{"compound": "orthorhombic K5GdO4", "space_group": "Pmmn", "method": "r2SCAN", "theoretical minimum direct band gap [eV]": 2.43}
{"compound": "orthorhombic LiPb2F5", "space_group": "Cmc2_1", "method": "HSE06", "theoretical minimum direct band gap [eV]": 5.88}
{"compound": "kyawthuite (BiSbO4)", "space_group": "C2/c", "method": "HSE06", "theoretical minimum direct band gap [eV]": 4.57}
{"compound": "CsErZnSe3", "space_group": "Cmcm", "method": "HSE06", "remark": "4f levels left out", "theoretical minimum direct band gap [eV]": 3.14, "observed": "optical gap = 2.56 eV (for the face normal to the 10.9 Å axis, at an unstated temperature, by optical absorption, on a single crystal)"}
{"compound": "ThNI", "space_group": "R-3m", "method": "HSE06", "theoretical minimum direct band gap [eV]": 2.88}
{"compound": "trigonal BeGaPTe", "space_group": "P3m1", "method": "HSE06", "theoretical minimum direct band gap [eV]": 1.90}
{"compound": "rhombohedral MgIn2Se4", "space_group": "R3m", "method": "HSE06+D3", "theoretical minimum direct band gap [eV]": 1.11, "mass density [g/cm^3]": 5.20, "energy relative to competing phases [meV atom⁻¹]": 88}
{"compound": "orthorhombic HgBrCl", "space_group": "Pmmn", "method": "HSE06+D3", "theoretical minimum direct band gap [eV]": 2.54, "mass density [g/cm^3]": 5.89, "energy relative to competing phases [meV atom⁻¹]": 43, "observed": "HgBrCl (phase not stated): density = 5.72 g/cm³"}
{"compound": "rhombohedral Cs2LiScCl6", "space_group": "R-3m", "method": "HSE06", "theoretical minimum direct band gap [eV]": 5.41}
{"compound": "rhombohedral Tl2BeSiO4", "space_group": "R3", "method": "HSE06", "theoretical minimum direct band gap [eV]": 4.13}
{"compound": "half-Heusler YPdBi", "method": "HSE06", "theoretical minimum direct band gap [eV]": 0.42, "observed": "band gap = 0.1 eV (4.6 K, scanning tunnelling spectroscopy)"}
{"compound": "monoclinic Cs2Cu4O3", "space_group": "C2/m", "method": "HSE06", "theoretical minimum direct band gap [eV]": 2.39}
{"compound": "MoSeBr", "space_group": "F-43m", "method": "HSE06", "theoretical minimum direct band gap [eV]": 1.72}
{"compound": "KLiBi2O6", "space_group": "R3", "method": "HSE06+D3", "theoretical minimum direct band gap [eV]": 3.32, "mass density [g/cm^3]": 5.83, "energy relative to competing phases [meV atom⁻¹]": 64}
{"compound": "monoclinic PbGeO3", "space_group": "P2_1/c", "method": "HSE06", "theoretical minimum direct band gap [eV]": 3.66}
{"compound": "monoclinic GeOF2", "space_group": "P2_1/c", "method": "HSE06", "theoretical minimum direct band gap [eV]": 5.40}